{"compound": "NbNi2Fe", "space_group": "P4/mmm", "method": "r²SCAN", "atomic volume [Å³ per atom]": 12.8}
{"compound": "BeFeSi", "space_group": "I4mm, #107", "method": "r²SCAN0", "atomic volume [Å³ per atom]": 9.3}
{"compound": "Zr6Mo", "space_group": "R-3, #148", "method": "PET-OMat-S (machine-learned potential)", "atomic volume [Å³ per atom]": 21.9}
{"compound": "Mn2FeCo", "space_group": "Imm2, #44", "method": "DFT-LDA", "atomic volume [Å³ per atom]": 10.3}
{"compound": "LiLa2AgO2S2", "space_group": "P-4m2, #115", "method": "r²SCAN", "atomic volume [Å³ per atom]": 18.2}
{"compound": "MgSbTe2Br", "space_group": "C2/m, #12", "method": "mBEEF", "atomic volume [Å³ per atom]": 32.7}
{"compound": "chalcopyrite AgGaS2", "system": "biaxial ε∥ = +3.6%, (100) plane", "experiment": "unstrained AgGaS2 (I-42d): volume = 21.15 Å³/atom (diffraction)", "method": "vdW-DF-C09", "atomic volume [Å³ per atom]": 21.9}
{"compound": "CsBiTe2", "space_group": "R3m, #160", "method": "DFT-LDA", "atomic volume [Å³ per atom]": 38.6}
{"compound": "IrCuAl2", "space_group": "Cmme, #67", "method": "HSE", "atomic volume [Å³ per atom]": 13.3}
{"compound": "Bi2Ge3O9", "space_group": "P63/m, #176", "system": "biaxial ε∥ = +1.5%, (0001) plane", "experiment": "unstrained Bi2Ge3O9 (P63/m): volume = 14.86 Å³/atom (diffraction)", "method": "r²SCAN", "atomic volume [Å³ per atom]": 15.3}
{"compound": "CaNi2AlSi", "space_group": "I-4m2, #119", "method": "r²SCAN", "atomic volume [Å³ per atom]": 15.7}
{"compound": "IrNiCuAl", "space_group": "Pmmm, #47", "method": "r²SCAN", "atomic volume [Å³ per atom]": 12.4}